When trigonal CdHgZn₂S₄ (space group P3m1, no. 156) is calculated with LAK, the calculated lowest direct bandgap is 1.526 eV. We ran PBEsol+D3 on cubic perovskite CsCdBr3 (space group Pm-3m) (remark: doubtful) and found that its hole conductivity effective mass (directional harmonic mean) is 0.460 m0. We ran BLYP on rhombohedral K₂ClBr (space group R-3m, no. 166) and found that its lowest Γ-point phonon frequency excluding acoustic modes (imaginary reported as negative) is 73.86 cm-1 and its mean electronic dielectric constant ε_∞ is 2.340. We ran SCAN on orthorhombic Sc₃CoC₄ (space group Immm, no. 71) and found that its mean density of states in a window of roughly ±0.2 eV centred on E_F is 0.339 states/eV per atom. We ran r²SCAN+D3(BJ) on beta-GeBr₄ (2 GPa) (remark: doubtful) and found that its electron effective mass m* is 2.41 m0. We ran PBE+D3(BJ) on trigonal HfO₂ (space group P-3m1, no. 164) (applied [11-20]–[0001] shear of +5.4%) and found that its strain energy is 0.417 meV atom⁻¹ and its shear stress is 0.155 GPa. We ran PBEsol on LaAl6 (space group Pm-3m) and found that its average volume per atom is 31.2 Å³/atom. When h-BN (space group P63/mmc) (at 1 GPa) is calculated with HSE06@PBE, the calculated band-gap energy is 4.63 eV. In the lab, BN (hexagonal, P63/mmc) at ambient pressure shows a band gap of 6.0 eV. We ran PET-OMat-S (machine-learned potential) on wurtzite InP (space group P63mc) (+4.5% shear strain between [11-20] and [1-100]) and found that its strain energy is 5.081 meV atom⁻¹ and its shear stress is 1.386 GPa. We ran PBEsol on TiNbCo6 (space group P4/mmm) (-0.75% biaxial strain in the (001) plane) and found that its average volume per atom is 11.1 Å³/atom. When trigonal In₂GaSb₃ (space group P3m1, no. 156) (+4.5% (10-10) biaxial strain) is calculated with SevenNet-l3i5 (machine-learned potential), the average volume per atom is 36.2 Å³/atom. We ran PBEsol on trigonal ScTaInC (space group P3m1, no. 156) (P3m1 ordered phase, 17% dissimilar pairs) and found that its ΔH_f is -0.57 eV/atom. When alpha-GeTe is calculated with LDA, the lowest Γ-point phonon frequency excluding acoustic modes (imaginary reported as negative) is 72.11 cm-1. When Hg4S3Se (space group Pm) is calculated with PBE, the average volume per atom is 26.9 Å³/atom. We ran PBE on alpha-CaF₂ (+0.5% (111) biaxial strain) and found that its hole conductivity effective mass (directional harmonic mean) is 1.859 m0, its strain energy is 0.260 meV atom⁻¹ and its average in-plane stress (tensile positive) is 0.589 GPa. When rhombohedral ScTiO₃ (space group R-3c, no. 167) (same cell size and shape as ScYO₃) is calculated with PW91, the magnetic moment per atom is 0.20 μB/atom. We ran HSEsol on tetragonal SrTiO₃ (space group P4mm, no. 99) (same cell size and shape as BaTiO₃) and found that its calculated lowest direct bandgap is 3.924 eV. In the lab, unstrained SrTiO3 (Pm-3m) shows a smallest direct gap of 3.85 eV (spectroscopic ellipsometry at room temperature). When tetragonal HfSnTe₄ (space group I-4, no. 82) is calculated with optB88-vdW (remark: doubtful: the gap is so narrow that the bands may be inverted), the electron effective mass m* is 0.63 m0. When RhCo (space group P3m1) (+2.4% biaxial strain in the (0001) plane, other dimensions held) is calculated with PBE, the mean density of states in a window of roughly ±0.2 eV centred on E_F is 1.396 states/eV per atom, the mean Fermi speed is 2.760 10⁵ m/s, the degree of spin polarisation around E_F is -10.97 % and the highest spin moment of any atom is 1.764 Bohr magnetons. We ran PBE on a two-dimensional crystal of MoReS₄ and found that its workfunction is 4.51 eV. When cubic Ru₃Ge (space group Pm-3m, no. 221) is calculated with PBEsol (remark: doubtful), the highest spin moment of any atom is 0.173 Bohr magnetons. When a two-dimensional crystal of MoTe₂ (+2% in-plane uniaxial strain perpendicular to the shortest lattice vector, other dimensions fixed) is calculated with PBE, the nearest-neighbor distance averaged over all atoms is 2.758 Å, the thickness d from the bottommost to the topmost atom is 4.129 Å, the minimum first-shell distance around Mo is 2.715 Å and the longest Mo bond length in the first coordination shell is 2.931 Å. We ran PBEsol on orthorhombic Sn₂PbSi (space group Pmm2, no. 25) (+2.25% strain along the [010] axis, no transverse cell relaxation) and found that its mean density of states in a window of roughly ±0.2 eV centred on E_F is 0.126 states/eV per atom, its strain energy is 3.622 meV atom⁻¹ and its uniaxial stress (tension positive) is 1.569 GPa. We ran r2SCAN on monoclinic Fe₅SnN₆ (space group C2/m, no. 12) and found that its magnetic moment per atom is 1.29 μB/atom.